hexagonal CrP [P6$_{3}$/mmc] was studied in DFT-LDA, where its volume equals 11.6 Å³ per atom. Measurements on CrP (Pnma) find a volume of 12.47 Å³/atom (diffraction).
Within PET-OMat-S (machine-learned potential), hexagonal CoZn [P6$_{3}$/mmc] is found to have a volume of 12.3 Å³ per atom.
cubic SnSe$_{2}$ [Fd-3m] was studied in SevenNet-0 (machine-learned potential), where its volume equals 28.1 Å³ per atom. In experiments on SnSe2 (P-3m1), the volume is 25.64 Å³/atom (diffraction).
Within MEAM (force field), monoclinic Co$_{4}$Pd$_{3}$ [C2/m] is found to have a volume of 12.8 Å³ per atom.
Within PET-OMAD-S (machine-learned potential), orthorhombic Ca$_{2}$Sn [Pnma] is found to have a volume of 30.0 Å³ per atom.
Within r2SCAN meta-GGA, orthorhombic PdNiGe$_{2}$ [Pmn2$_{1}$] is found to have a volume of 14.8 Å³ per atom.
Within r2SCAN meta-GGA, tetragonal Pb$_{2}$ZrTiO$_{6}$ [P4mm] is found to have a volume of 13.7 Å³ per atom.
Within PET-OMAD-S (machine-learned potential), Ga [Cmce] is found to have a volume of 19.1 Å³ per atom. As measured, it has a volume of 19.59 Å³/atom (diffraction).
Within PET-OMat-S (machine-learned potential), monoclinic Ta$_{2}$WPtGe$_{4}$ [Pm] is found to have a volume of 16.5 Å³ per atom.
orthorhombic PdSn was studied in DFT (PBEsol), where its volume equals 18.9 Å³ per atom. Measurements on it find a volume of 18.74 Å³/atom (diffraction).
Within DFT (PBE), trigonal ordered Si$_{1.5}$Sn$_{0.5}$C [P3m1] is found to have a volume of 16.0 Å³ per atom.
monoclinic Sr$_{3}$Ca$_{4}$ [Cm] was studied in PET-OMAD-S (machine-learned potential), where its volume equals 45.0 Å³ per atom.